First-principles data

formula & space group & system & experimental value & method & remark & result \\
\hline
BN & P$\bar{6}$m2, no. 187 & tin replacing boron (Sn$_\text{B}$) (site 1 of 2), 1 in 18 & undoped BN (P-6m2): optical gap 6.04 eV (deep-UV cryogenic micro-photoluminescence of the exciton) & HSE06@PBE & - & calculated widest band gap in the vicinity of the Fermi level 3.030 eV; calculated HOMO-LUMO gap 1.249 eV; total spin magnetic moment of the cell 1 μB; max. atomic spin moment m$_s$ 0.233 μB \\
normal spinel Mg2TiO4 & Fd-3m & - & a = 8.42 Å & PBEsol & - & lattice constant a 8.379 Å \\
HfSn$_3$O$_8$ & P2/m, no. 10 & indium replacing tin (In$_\text{Sn}$) (site 2 of 2), 1 in 6 & - & LDA & - & calculated widest band gap in the vicinity of the Fermi level 1.540 eV; calculated HOMO-LUMO gap 0.000 eV \\
TaNb$_2$N$_3$ & P$\bar{6}$m2, no. 187 & neutral vacant niobium site (Va$_\text{Nb}$), 24-atom cell, from the pure elements & - & PBEsol & - & E$_{form}$ 4.13 eV \\
ScAl3O6 & R3 & - & - & PBEsol & - & elastic constant C$_{44}$ 116.6 GPa; highest Γ-point phonon frequency of the simulation cell 707.8 cm⁻¹; polycrystalline Poisson's ratio ν (Hill average) 0.268; polycrystalline longitudinal sound velocity 9.730 km/s; polycrystalline shear wave velocity 5.476 km/s; Debye temperature (elastic) 864.7 K \\
ordered AlP$_{0.75}$As$_{0.25}$ & R3m, no. 160 & gallium replacing aluminum (Ga$_\text{Al}$) (site 3 of 4), 1 in 16 & - & PBE & - & ΔE$_{sub}$ 0.44 eV \\
alpha-NaFeO2-type KBiS$_2$ & - & neutral vacant bismuth site (Va$_\text{Bi}$), 28-atom cell, from the pure elements & - & PBE+D3 & doubtful: it includes the strain energy of another functional's geometry & E$_{form}$ 4.92 eV \\
fcc Co & - & (001) facet, 3.5 Å film & - & PBEsol & - & N(E) within ~0.2 eV of E$_F$ 1.252 states/eV per atom; spin polarisation near the Fermi level -74.37 %; max. atomic spin moment m$_s$ 1.750 μB \\
B20 CoSi & - & germanium replacing silicon (Ge$_\text{Si}$), 1 in 16 & - & r2SCAN & - & ΔE$_{sub}$ 1.06 eV \\
w-InN & - & (11$\bar{2}$0) facet, 5.4 Å film & bulk InN (P63mc): band gap 0.7 eV (300 K, direct) & HSEsol & - & calculated band gap 1.16 eV \\
ZrTiGe$_2$O$_8$ & Immm, no. 71 & - & - & MACE-MPA-0 (machine-learned potential) & - & atomic volume 10.9 Å3/atom \\
rock-salt SnSe & Fm-3m & (001) surface, 6.0 Å film & SnSe (orthorhombic (GeS-type, Pnma)): ionisation energy 4.92 eV ((100) face, XPS secondary cut-off) & PBE & - & IP 4.16 eV \\
Mg$_3$CdZn$_2$O$_6$ & Cm, no. 8 & - & - & MACE-MPA-0 (machine-learned potential) & - & polycrystalline shear wave velocity 3.587 km/s; Debye temperature (elastic) 543.6 K \\
Ni$_2$Si & Fm$\bar{3}$m, no. 225 & (110) facet, 13.2 Å film & - & PBE & - & average nearest-neighbor distance ⟨d$_{NN}$⟩ 2.281 Å; distance between the top and bottom atomic planes of the slab 11.37 Å; shortest nearest-neighbor distance 2.254 Å \\
CaZrS$_3$ & Pnma, no. 62 & (010) facet, 3.7 Å film & - & PET-OMat-S+D3(BJ) (machine-learned potential) & - & E$_{surf}$ 0.61 J m-2 \\
AgSe & F$\bar{4}$3m, no. 216 & (110) facet, 12.4 Å film & - & PBEsol & - & N(E) within ~0.2 eV of E$_F$ 0.913 states/eV per atom \\
Cu$_2$Ag$_2$SO & Cmm2, no. 35 & - & - & BLYP & - & average electron effective mass 0.53 m0 \\
WZ GaAs & - & (11$\bar{2}$0) facet, 4.0 Å film & GaAs (F-43m): surface energy 0.87 J/m² ((110) face, fracture energy, fracture experiments) & PET-OMat-S (machine-learned potential) & - & E$_{surf}$ 0.41 J m-2 \\
thortveitite-type Mg$_2$As$_2$O$_7$ & C2/m, no. 12 & (110) facet, 15.5 Å film & - & HSE06 & doubtful: the cells may differ in a second way, such as a distortion that only some of them made, so their differences needn't come from the stated change & calculated smallest valence-to-conduction band gap at the same k-point 4.953 eV \\
rock salt RbH & - & (110) facet, 6.3 Å film & - & PBEsol & - & conduction band minimum below the vacuum level 1.15 eV \\
ordered WS$_{0.5}$Se$_{1.5}$ & P3m1, no. 156 & neutral vacant sulfur site (Va$_\text{S}$), 24-atom cell, from the pure elements & - & PET-OMAD-S+D3(BJ) (machine-learned potential) & - & E$_{form}$ 3.98 eV \\
Ti$_3$CN$_2$ & C2/c, no. 15 & (010) facet, 13.5 Å film & - & PBEsol & - & average nearest-neighbor distance ⟨d$_{NN}$⟩ 2.060 Å; distance between the top and bottom atomic planes of the slab 12.04 Å; shortest nearest-neighbor distance 1.980 Å \\
YB$_2$C$_2$ & C2/m, no. 12 & neutral vacant carbon site (Va$_\text{C}$), 30-atom cell & - & r2SCAN & - & average outward relaxation of the first-neighbor shell around the defect 0.081 Å; max. displacement of host atoms 0.587 Å \\
Be$_2$CdZnTe$_3$Se & Cm, no. 8 & - & - & revPBE+D3 & - & atomic volume 24.8 Å3/atom \\
Ge4Si3C & R3m & neutral Ge vacancy (site 4 of 4), 32-atom cell, from the pure elements & - & r2SCAN & - & E$_{form}$ 2.16 eV \\
hcp Pb & - & - & - & PBE & - & N(E) within ~0.2 eV of E$_F$ 0.594 states/eV per atom; ⟨v$_F$⟩ 9.980 10⁵ m/s \\
MnCoB$_2$ & Pmn2$_1$, no. 31 & (100) facet, 6.0 Å film & - & PBEsol & - & magnetic moment 0.52 μB/atom \\
chalcopyrite CdGeAs2 & I-42d & (110) surface, 6.4 Å film & bulk CdGeAs2 (I-42d): band gap 0.53 eV & HSE06 & - & calculated smallest valence-to-conduction band gap at the same k-point 1.066 eV \\
2H-WSSe & P6$_3$mc, no. 186 & ultrathin sheet, 3 layers & - & rSCAN & doubtful & conduction band minimum below the vacuum level 3.41 eV \\
NaCl-type CeAs & - & - & ordered moment 0.8 μB (for Ce) & r2SCAN & - & N(E) within ~0.4 eV of E$_F$ 0.912 states/eV per atom; spin polarisation near the Fermi level 77.83 %; max. atomic spin moment m$_s$ 0.809 μB \\
ordered Hf$_{0.5}$Zr$_{0.5}$O$_2$ & Pc, no. 7 & (010) facet, 15.1 Å film & - & HSE06@PBE & - & calculated smallest valence-to-conduction band gap at the same k-point 5.341 eV \\
ZnSnO3 & R3c & Ta substituting for Sn, 1 in 8 & - & PET-OMat-S (machine-learned potential) & - & ΔE$_{sub}$ -3.91 eV \\